Computed values

1. NaCa3Ta2O9 (P-3m1): HSE enthalpy of formation -2.58 eV atom⁻¹
2. BeO2 (Pa-3): HSE (remark: doubtful) mh* (harmonic average over directions) 1.022 m0
3. L10 CoPt (P4/mmm, no. 123), biaxially strained by +3% in the (001) plane: rSCAN magnetic moment 1.25 μB/atom; vs observed: unstrained CoPt (P4/mmm): net moment = 1.2 μB/atom
4. CoNiAg₁₄ (Cmmm, no. 65): GGA-PBEsol density of states within about 0.4 eV of the Fermi energy 0.551 states/eV per atom, DOS spin polarization near EF -27.33 %, maximum atom-resolved spin moment 1.698 μB
5. ZnCdNbN₃ (Cm, no. 8): r²SCAN mean distance d_avg of the 4 nearest atoms from the Nb site 1.956 Å
6. GaYN₂ (P-3m1, no. 164): rev-vdW-DF2 calculated smallest direct gap 1.883 eV
7. CdTe (P4₂/mnm, no. 136): HSE calculated energy band gap 1.73 eV; vs observed: CdTe (phase not stated): band gap = 1.5 eV (unstressed)
8. FeS (P6₃/mmc, no. 194): GGA-PBEsol V/N 11.7 Å3/atom; vs observed: FeS (P-62c): volume = 15.10 Å³/atom (diffraction)
9. cubic BaFeO₃, -1.2% [111] uniaxial strain: SCAN density of states within about 0.2 eV of the Fermi energy 0.137 states/eV per atom, DOS spin polarization near EF 58.84 %, maximum atom-resolved spin moment 3.440 μB
10. Zr3Ti2S7Se3 (P3m1): HSE06+D3(BJ) calculated smallest direct gap 0.389 eV
11. Mo₂OsTe₄ (P-1, no. 2): BEEF-vdW calculated smallest direct gap 0.488 eV
12. Ga₄BNP₄ (R3m, no. 160): MACE-MPA-0 (machine-learned potential) enthalpy of formation -0.19 eV atom⁻¹